crystal & symmetry & system & functional & remark & result & experiment \\
\hline
Cd1 Cs1 N3 O6 & R3 & neutral vacancy on the nitrogen sublattice (VN), supercell of 33 atoms & DD-r2SCANH & - & theoretical widest band gap in the vicinity of the Fermi level 5.404 eV; theoretical HOMO-LUMO energy gap ΔEHL 5.404 eV; total spin moment ms of the cell 1 μB; largest local spin magnetic moment μ_spin 0.391 μB & - \\
Cd6 Hg1 Te7 & R3m & neutral vacancy on the cadmium sublattice (VCd) (site 6 of 6), supercell of 42 atoms & vdW-DF-cx & - & theoretical widest band gap in the vicinity of the Fermi level 0.337 eV; theoretical HOMO-LUMO energy gap ΔEHL 0.000 eV & - \\
Br1 Cl1 Zr1 & - & selenium incorporated on the chlorine sublattice (SeCl) in a sheet, with 8.33% selenium & HSE06 & doubtful: the step to a band edge, which was taken from another method's bands, may not hold here & theoretical widest band gap in the vicinity of the Fermi level 0.948 eV; theoretical HOMO-LUMO energy gap ΔEHL 0.948 eV & - \\
As3 Ga4 P1 & P4̄m2 & silicon incorporated on the phosphorus sublattice (SiP), substituted fraction x = 1/4 & HSE06 & - & theoretical widest band gap in the vicinity of the Fermi level 1.536 eV; theoretical HOMO-LUMO energy gap ΔEHL 0.000 eV & As3 Ga4 P1 (alloy, F-43m): band gap 1.72 eV (film, photoluminescence) \\
Cd5 Se1 Te4 & I4̄m2 & - & HSE06 & - & theoretical widest band gap in the vicinity of the Fermi level 1.410 eV; theoretical HOMO-LUMO energy gap ΔEHL 1.410 eV & Cd5 Se1 Te4 (alloy, F-43m): band gap 1.43 eV (photoluminescence) \\
Cu2ZnSnS4 & I-42m & - & sX-LDA & - & theoretical widest band gap in the vicinity of the Fermi level 1.251 eV; theoretical HOMO-LUMO energy gap ΔEHL 1.251 eV & - \\
Al5 Ga3 P8 & Amm2 & silicon incorporated on the phosphorus sublattice (SiP) (site 5 of 6), substituted fraction x = 1/16 & DD-PBE0 & - & theoretical widest band gap in the vicinity of the Fermi level 1.188 eV; theoretical HOMO-LUMO energy gap ΔEHL 0.000 eV; largest local spin magnetic moment μ_spin 0.155 μB & - \\
zinc oxide (ZnO) & R3m & neutral vacancy on the zinc sublattice (VZn) (site 1 of 4), supercell of 32 atoms & r2SCAN & doubtful: the moment doesn't fit the electron count, so bands are partly filled on this k-mesh & theoretical widest band gap in the vicinity of the Fermi level 1.224 eV; theoretical HOMO-LUMO energy gap ΔEHL 0.000 eV & undoped ZnO (P63mc): band gap 3.34 eV \\
As1 B5 N2 P2 & I4̄m2 & aluminum incorporated on the boron sublattice (AlB) (next to 2 N), substituted fraction x = 1/25 & HSE06 & - & theoretical widest band gap in the vicinity of the Fermi level 0.475 eV; theoretical HOMO-LUMO energy gap ΔEHL 0.475 eV & - \\
Al1 As2 In5 P4 & Pm & - & DSH & - & theoretical widest band gap in the vicinity of the Fermi level 1.456 eV; theoretical HOMO-LUMO energy gap ΔEHL 1.456 eV & - \\
As1 Cs1 Pb1 & Cm & barium incorporated on the cesium sublattice (BaCs), substituted fraction x = 1/12 & r2SCAN & - & theoretical widest band gap in the vicinity of the Fermi level 0.665 eV; theoretical HOMO-LUMO energy gap ΔEHL 0.000 eV & - \\
tetragonal strontium titanate & - & arsenic incorporated on the oxygen sublattice (AsO) (6-fold site), substituted fraction x = 1/24 & HISS & doubtful & theoretical widest band gap in the vicinity of the Fermi level 1.298 eV & undoped SrTiO3 (perovskite, I4/mcm): band gap 3.22 eV (single crystal, 8 K, photoluminescence) \\